DFT results

| crystal | symmetry | theory | average volume per atom [Å3/atom] | expt. |
|---|---|---|---|---|
| TaSnTe₄ | P2/m, monoclinic | PBE+D3(BJ) | 29.3 | - |
| ordered Ge₀.₂₅Si₀.₇₅O₂ | Cmmm, orthorhombic | GGA-PBEsol | 8.2 | - |
| diamond cubic Si | Fd-3m | DFT-LDA | 19.6 | volume 20.02 Å³/atom (298 K, diffraction) |
| ordered ZrGe₀.₅Si₀.₅O₄ | Imm2, orthorhombic | rigid-ion Morse (force field) | 11.0 | - |
| dolerophanite (Cu₂SO₅) | - | GGA-PBE | 12.7 | volume 11.94 Å³/atom (diffraction) |
| ordered Sn₀.₂₅Si₀.₇₅ | R3m, rhombohedral | PET-MAD-S 1.6 (machine-learned potential) | 23.6 | - |
| MgCo₆Si₅Ge | P-6m2, hexagonal | PET-OMat-S (machine-learned potential) | 12.1 | - |
| LaY₅Nb₂O₁₄ | C2/m, monoclinic | MACE-MPA-0 (machine-learned potential) | 13.8 | - |
| ordered Sn₀.₂₅Si₀.₂₅Ge₀.₅ | Cm, monoclinic | r²SCAN | 24.7 | - |
| WTa | Ama2, orthorhombic | GGA-PBE | 17.5 | - |
| CoCu₃ | Pm-3m, cubic | GGA-PBE | 11.8 | - |
| ordered In₀.₅Ga₀.₁Al₀.₄P₀.₄As₀.₆ | Pm, monoclinic | GGA-PBEsol | 24.3 | - |
| RuNiAl₂ | P4/mmm, tetragonal | GGA-PBE | 12.9 | - |
| half-Heusler ZrCoSb | - | PET-OMat-S (machine-learned potential) | 18.9 | - |
| CuVOTe | P4/nmm, tetragonal | CHGNet 0.3.0 (machine-learned potential) | 16.7 | - |
| GeC₅Si₂ | Cm, monoclinic | GGA-PBE | 9.6 | - |
| Pt₂Co₂Cu₁₁Ni | I4/mmm, tetragonal | GGA-PBE | 12.3 | - |
| SnGeSe4 | P2/m | optB88-vdW | 25.0 | - |
| Mg₃Cu₅ | C222, orthorhombic | DFT-LDA | 13.3 | - |
| 1T-hafnium(IV) selenide | P-3m1, trigonal | PBE+D3(BJ) | 24.2 | - |
| Ba2PtH6 | Cmce | GGA-PBEsol | 13.8 | - |
| ordered Al₀.₅Ga₀.₅P | P-4m2, tetragonal | MACE-MPA-0+D3(BJ) (machine-learned potential) | 20.2 | - |
| GeC₃Si₁₂ | I-4m2, tetragonal | GGA-PBEsol | 16.1 | - |
| ordered Al₀.₇₅In₀.₂₅P | P-43m, cubic | PET-OMat-S (machine-learned potential) | 22.1 | - |
| MgZn₂O₃ | Cm, monoclinic | MACE-MPA-0 (machine-learned potential) | 12.3 | - |
| MoCr₂Ge₆ | C222, orthorhombic | MACE-MPA-0 (machine-learned potential) | 15.1 | - |
| columbium carbide (NbC) | P6₃/mmc, hexagonal | PET-MAD-S 1.6 (machine-learned potential) | 13.1 | NbC (Fm-3m): volume 11.16 Å³/atom (diffraction) |
| CeMn2Ge2 | I4/mmm | PET-OMat-S (machine-learned potential) | 17.3 | - |
| disilver carbonate (Ag₂CO₃) | P2₁/m, monoclinic | SevenNet-l3i5+D3(BJ) (machine-learned potential) | 12.6 | volume 12.57 Å³/atom (diffraction) |
| AuCoAs₂ | P-3m1, trigonal | GGA-PBE | 17.2 | - |
| WAsBr | Pm, monoclinic | PBE+D3(BJ) | 20.3 | - |
| ordered GaP₀.₅As₀.₅ | Pmc2₁, orthorhombic | PET-MAD-S 1.6+D3(BJ) (machine-learned potential) | 21.2 | - |